{"formula": "wurtzite LiF", "sg": "P63mc", "xc": "r²SCAN", "volume [Å³ per atom]": 10, "observed": "LiF (Fm-3m): volume = 8.17 Å³/atom (diffraction)"}
{"formula": "yttrium scandium indium nitride YSc₃InN₅", "sg": "Imm2", "xc": "PBEsol", "remark": "doubtful", "mean electronic relative permittivity": 10.46, "mean lattice thermal conductivity at 300 K [W/(m K)]": 8.863, "mean lattice thermal conductivity at 300 K with a single isotope of each element [W/(m K)]": 8.867, "long-wavelength refractive index (mean over directions)": 3.233}
{"formula": "CsRbLi2Te2", "sg": "P4mm", "xc": "AM05", "formation energy [eV per atom]": -1.0}
{"formula": "CSi₃", "sg": "Imm2", "xc": "HSE06", "calculated band gap [eV]": 0.0}
{"formula": "TiNb2Ga", "sg": "P42/mmc", "case": "on the lattice of TiNb2Sn", "xc": "r²SCAN", "mean distance to the nearest neighbour [Å]": 2.694, "mean distance from the Ga site to its 12 nearest neighbours [Å]": 2.953}
{"formula": "francium silver fluoride FrAgF₅", "sg": "C2/m", "case": "+1% isotropic strain within the (010) plane", "xc": "HSE06", "density of states within about 0.2 eV of the Fermi level [states/eV per atom]": 0.060}
{"formula": "AsBGaN", "sg": "P-6m2", "xc": "PBE0", "calculated band gap [eV]": 1.2}
{"formula": "hcp gold", "case": "-0.5% strain applied along the [11-20] axis", "xc": "LDA", "calculated band gap [eV]": 0.0, "observed": "unstrained Au (phase not stated): band gap = 0 eV (a metal, no gap)"}